Computed values

A 2D form of HfPtS2Te2 (uniaxial Δa/a_0 = +1.5%, with a the shortest lattice vector) was studied in PBE, where its in-plane strain perpendicular to the loading direction equals -0.258 %. Within PBEsol, Mn2Se3 (R-3) is found to have a formation energy from the elements of -0.40 eV atom⁻¹. A 2D form of TaSe2 (in the TaS2 lattice) was studied in LDA, where its work function equals 5.54 eV. A 2D form of PbBr2 was studied in r2SCAN, where its calculated minimum direct band gap equals 3.624 eV. Sn2CSe6 (C222) was studied in LDA (remark: doubtful: it relaxed to a cell whose proportions differ from the given one's by over 8%), where its mean atomic volume equals 32.1 Å³ per atom. Within r2SCAN, BaYCu2O5 (P4/mmm) (-1.5% biaxial strain in the (001) plane) is found to have a mean atomic volume of 12.2 Å³ per atom. Within PBE+U, Ca2TiSnO6 (P4/mmm) (remark: doubtful) is found to have an electron effective mass of 0.75 m_e. ZnBi (Pbca) (ε_biax = +3% in the (001) plane) was studied in PBEsol, where its calculated bandgap energy equals 0.00 eV. A 2D form of HfTiS2Se2 (biaxially strained in plane by -1.6%) was studied in revTPSS, where its ionization energy equals 5.50 eV. Within LDA, Ir6Li6Zn2SnGe (Fmm2) is found to have a D(E) averaged from about 0.4 eV below to about 0.4 eV above E_F of 0.422 states/eV per atom. Ta5Nb3C8 (R3m) was studied in PET-OMAD-S (machine-learned potential), where its polycrystalline shear modulus in the Voigt-Reuss-Hill approximation equals 146.8 GPa, its E_Hill equals 377.3 GPa, its elastic modulus C11 equals 480.0 GPa, its elastic modulus C12 equals 177.9 GPa, its elastic modulus C13 equals 222.2 GPa and its elastic modulus C33 equals 430.1 GPa. Sr2MgWO6 (I4/m) (-2.4% biaxial strain in the (001) plane) was studied in LDA, where its electron effective mass equals 1.21 m_e. When unstrained CoAl (CsCl type, Pm-3m) is measured, the bulk modulus is 162 GPa. Within PET-OMat-S (machine-learned potential), beta-CoAl (in the CoFe lattice) is found to have a compression modulus of 184 GPa. CdZn4S5 (R3m) (+2% axial strain in the [0001] direction) was studied in PBEsol, where its electron effective mass equals 0.16 m_e. Within PBE, AgP2 (P21/c) is found to have a wavenumber of the lowest-lying optical phonon at the Brillouin zone centre (negative if imaginary) of 50.78 cm^-1. Within r2SCAN+D3(BJ), KNaTa2S6 (P4/mmm) (at p = 8 GPa) (remark: doubtful) is found to have a D(E) averaged from about 0.2 eV below to about 0.2 eV above E_F of 0.254 states/eV per atom. Within PBE+U, Ni3GeO5 (P4/nmm) is found to have a formation energy from the elements of -1.46 eV atom⁻¹. As measured, ZnSe0.5Te0.5 (alloy, F-43m) has a band gap of 2.3 eV. Zn2SeTe (R3m) was studied in HSE03, where its calculated minimum direct band gap equals 1.383 eV. Within EAM (force field), WMoCo6 (P-6m2) (ε_biax = +1.6% in the (11-20) plane) is found to have a mean atomic volume of 12.1 Å³ per atom. WMoSe2Te2 (P3m1) (ε_biax = +1% in the (0001) plane) was studied in rev-vdW-DF2, where its a equals 3.453 angstrom, its unit-cell parameter c equals 13.53 angstrom, its calculated density equals 8.241 g cm⁻³, its mean nearest-neighbor separation equals 2.620 angstrom, its distance from selenium to the closest atom in its first coordination shell equals 2.564 angstrom and its longest Se–X distance (X = first-shell neighbor) equals 2.569 angstrom. When ZnO (P63mc) is measured, the volume is 11.90 Å³/atom (293 K, diffraction). Within PET-OMat-S (machine-learned potential), rock-salt ZnO is found to have a mean atomic volume of 10.2 Å³ per atom. Within PBEsol, BaSi (Cmcm) (at p = 1.5 GPa) is found to have a wavenumber of the lowest-lying optical phonon at the Brillouin zone centre (negative if imaginary) of 76.77 cm^-1. Within PBE, HfNbN2 (P-6m2) is found to have a D(E) averaged from about 0.2 eV below to about 0.2 eV above E_F of 0.349 states/eV per atom and a mean Fermi speed of 4.543 10⁵ m/s. Ge3SiO8 (C2) (uniaxial strain ∥ [100]: +3%, transverse dimensions constant) was studied in HSE06@PBE, where its calculated bandgap energy equals 5.45 eV. Within PBE, SrAgAs (P63/mmc) (+2.4% axial strain in the [1-100] direction) is found to have a calculated bandgap energy of 0.00 eV. When unstrained CuGaO2 (rhombohedral delafossite, R-3m) is measured, the highest zone-centre phonon is 729 cm⁻¹ (Raman spectroscopy). Within PET-OMAD-S+D3(BJ) (machine-learned potential), 2H delafossite CuGaO2 (ε_biax = +1% in the (0001) plane) (remark: without LO-TO splitting) is found to have a highest Γ-point phonon frequency of 759 cm^-1. Within PBE, KFe2As2 (I4/mmm) (-4.5% axial strain in the [110] direction) is found to have an average transverse strain of 1.504 %. MoAg (P21/m) was studied in PW91, where its D(E) averaged from about 0.2 eV below to about 0.2 eV above E_F equals 0.537 states/eV per atom. BaSrZr2O6 (Amm2) was studied in MACE-MPA-0+D3(BJ) (machine-learned potential), where its mean atomic volume equals 14.9 Å³ per atom. When unstrained MoS2 (2H, P63/mmc) is measured, the hole mass is 0.8 m_e (in the basal plane, 20 K, ARPES). Within PBE+D3(BJ), 3R-MoS2 (ε_biax = +1% in the (0001) plane, all other strains zero) is found to have a directional harmonic mean hole mass ⟨1/m_h*⟩⁻¹ of 0.653 m_e, an energy relative to the unstrained structure of 2.762 meV atom⁻¹ and an average in-plane normal stress (+ tensile, − compressive) of 2.798 GPa. Within PBE, HfTi2VO8 (Cmmm) (ε_biax = +0.8% in the (010) plane) is found to have a maximum local spin moment of 0.846 Bohr magnetons. Within MACE-MPA-0 (machine-learned potential), Ga2PAs (Cm) is found to have a mean atomic volume of 22.2 Å³ per atom.